Simulation summary

Ge3C (P-4m2) by GFN1-xTB (tight binding) -> atomic volume 18 A^3/atom
SrCaO2 (R-3m), at 4 GPa by r²SCAN -> atomic volume 15 A^3/atom
ZrSeTe (P-6m2), uniaxial strain ε = -1% along [11-20] by PBE+D3(BJ) -> atomic volume 27 A^3/atom
ordered Ba0.5Ca0.5Si2 (P2/m) by GGA-PBE -> atomic volume 24 A^3/atom
BaGeBr4 (P4/nmm) by rev-vdW-DF2 -> atomic volume 32 A^3/atom
Na2GeO3 (Cmc2_1), pressure: 15 GPa by LDA -> atomic volume 11 A^3/atom [observed: Na2GeO3 (Cmc21) at ambient pressure: volume 13.83 Å³/atom (diffraction)]
Ru3Ir (Pmm2) by r²SCAN -> atomic volume 14 A^3/atom
GeSiN2O (Cc) by PET-OMAD-S (machine-learned potential) -> atomic volume 13 A^3/atom
Sr2HfRuO6 (P4/mbm) by SevenNet-0 (machine-learned potential) -> atomic volume 13 A^3/atom
CeMo2CSi2 (P4/mmm) by GGA-PBEsol -> atomic volume 15 A^3/atom
TaMo3C4 (Pm-3m) by GGA-PBE -> atomic volume 11 A^3/atom
NaCuMgTe2 (P-4m2) by PET-OMat-S (machine-learned potential) -> atomic volume 28 A^3/atom
ZrTiSiGe (Pm), +1.6% uniaxial strain along [010] by GGA-PBEsol -> atomic volume 17 A^3/atom
B2 ScRu by GGA-PBEsol -> atomic volume 16 A^3/atom [observed: volume 16.43 Å³/atom (diffraction)]
In2GaSb3 (P3m1) by PET-OMAD-S (machine-learned potential) -> atomic volume 33 A^3/atom
ordered Ge2.5Si0.5C (R3m) by GGA-PBEsol -> atomic volume 17 A^3/atom
Pb3ZnSe4 (R-3m) by GFN1-xTB (tight binding) -> atomic volume 25 A^3/atom
MnFeGa2F10 (C2/m), -3% biaxial strain in the (001) plane by GGA-PBE -> atomic volume 13 A^3/atom
wurtzite ZnO (P63mc), +1.5% biaxial strain in the (11-20) plane by PET-OMAD-S (machine-learned potential) -> atomic volume 12 A^3/atom [observed: unstrained ZnO (P63mc): volume 11.90 Å³/atom (293 K, diffraction)]
B2NP (Amm2) by r2SCAN+D4 -> atomic volume 13 A^3/atom
ordered Zr0.2Ti0.8N (Immm), (001) in-plane biaxial strain of +1% by GGA-PBE -> atomic volume 10 A^3/atom
IrCoSi2 (P2_1), uniaxial strain ε = +1% along [100] by GGA-PBEsol -> atomic volume 12 A^3/atom
brannerite-type MnV2O6 (C2/m), -2% biaxial strain in the (010) plane by PET-OMat-S (machine-learned potential) -> atomic volume 12 A^3/atom [observed: unstrained MnV2O6 (C2/m): volume 11.39 Å³/atom (diffraction)]
NaSn2As2 (R-3m), -0.5% biaxial strain in the (0001) plane by PET-OMat-S (machine-learned potential) -> atomic volume 27 A^3/atom [observed: unstrained NaSn2As2 (R-3m): volume 25.55 Å³/atom (diffraction)]
Cs2SnPbCl6 (P4/mmm), (001) in-plane biaxial strain of +1% by GGA-PBEsol -> atomic volume 35 A^3/atom
RhNi2 (P-3m1) by PET-OMat-S (machine-learned potential) -> atomic volume 12 A^3/atom
Pb2TiSnO6 (Pmm2), (001) in-plane biaxial strain of -0.75% by SevenNet-l3i5 (machine-learned potential) -> atomic volume 14 A^3/atom
LiFeP2O7 (P21), -3% biaxial strain in the (001) plane by GGA-PBEsol -> atomic volume 11 A^3/atom [observed: unstrained LiFeP2O7 (P21): volume 11.60 Å³/atom (diffraction)]
La2ScAl3O9 (Cmmm), pressure: 3 GPa by GGA-PBEsol -> atomic volume 10 A^3/atom
Cu3In5Sn3Sb (Amm2) by revPBE+D3(BJ) -> atomic volume 23 A^3/atom
ScBi2FeO6 (R3) by GGA-PBE -> atomic volume 14 A^3/atom
CoNi3Si4 (R3) by GGA-PBE -> atomic volume 11 A^3/atom